Computed values

Calculations on a (10-10)-oriented surface of V2W intermetallic (space group P-3m1, trigonal) (11.0 Å thick film) with DFT-PBEsol yield a theoretical electronic band gap of 0.00 eV.
With SG4, we obtain for a (010)-oriented surface of cadmium mercury zinc selenide CdHg3ZnSe5 (space group Imm2, orthorhombic) (8.5 Å thick film) a theoretical electronic band gap of 0.81 eV.
Calculations on a (110)-oriented surface of Ag3Cu intermetallic (space group P4/mmm, tetragonal) (4.0 Å thick film) with DFT-PBEsol yield a surface energy per unit area of 1.22 J m-2.
With DFT-r2SCAN, we obtain for powellite (CaMoO4) a theoretical electronic band gap of 3.77 eV. Experiment gives CaMoO4 (I41/a) a band gap of 3.87 eV (powder, optical band gap).
With DFT-r2SCAN, we obtain for Sn incorporated on the Ta sublattice (Sn_Ta) in magnesium tantalum nitride Mg2TaN3 (space group C2/m, monoclinic) (1-in-6 replacement) a substitutional energy of 5.97 eV.
With DD-PBE0, we obtain for Ga incorporated on the Cd sublattice (Ga_Cd) in magnesium cadmium zinc sulfide MgCdZnS3 (space group Cm, monoclinic) (16.7% Ga substitution) (remark: doubtful) a total magnetic moment per cell of 0.500 μ_B and a highest spin moment of any atom of 0.177 μ_B.
Calculations on As incorporated on the Ge sublattice (As_Ge) (next to 4 Si) in ordered Si0.5Ge0.5 (space group P-4m2, tetragonal) (1-in-32 replacement) with DFT-HSE06 (remark: doubtful: it includes the strain energy of another functional's geometry) yield a substitutional energy of 0.53 eV.
With SOGGA, we obtain for YRhZn2Cd2 (space group Imm2) a highest zone-center phonon frequency of the computed cell of 295.5 cm⁻¹.
With LDA (VWN), we obtain for Li4Cd4TiAg intermetallic (space group P4/m, tetragonal) a theoretical electronic band gap of 0.00 eV.
With r²SCAN+D3(BJ)-ATM, we obtain for C incorporated on the O sublattice (C_O) (site 3 of 3) in tantalum oxide Ta2O5 (space group Pmmn, orthorhombic) (5% C substitution) a total magnetic moment per cell of 0.000 μ_B and a highest spin moment of any atom of 0.027 μ_B.
Calculations on a (110)-oriented surface of FeRhCoGa intermetallic (space group F-43m, cubic) (8.2 Å thick film) with optPBE-vdW yield a magnetic moment per atom of 1.14 μB per atom.
Calculations on the chromium tantalum niobium fluoride Cr2TaNbF12 (space group I4/mmm, tetragonal) with DFT-r2SCAN yield a highest spin moment of any atom of 3.213 μ_B.
With DFT-HSE06, we obtain for Br incorporated on the B sublattice (Br_B) in hexagonal NbB2 (25% Br substitution) a DOS within ~0.4 eV of EF of 0.388 states/eV per atom.
With DFT-r2SCAN, we obtain for a neutral vacancy on the Ge sublattice (V_Ge) (site 3 of 4) in Sn3Ge4C (space group P3m1, trigonal) (supercell size: 32 atoms, reference: pure elements) a defect formation energy of 1.40 eV.
With DFT-r2SCAN, we obtain for a (001)-oriented surface of tantalum aluminum boride TaAlB (space group Cmcm, orthorhombic) (7.7 Å thick film) a DOS within ~0.2 eV of EF of 0.319 states/eV per atom.
With r²SCAN+SOC, we obtain for Sb incorporated on the Si sublattice (Sb_Si) (4-fold site) in Si5C3 (space group I-42m, tetragonal) (2.5% Sb substitution) a theoretical highest occupied to lowest unoccupied eigenvalue gap of 0.000 eV.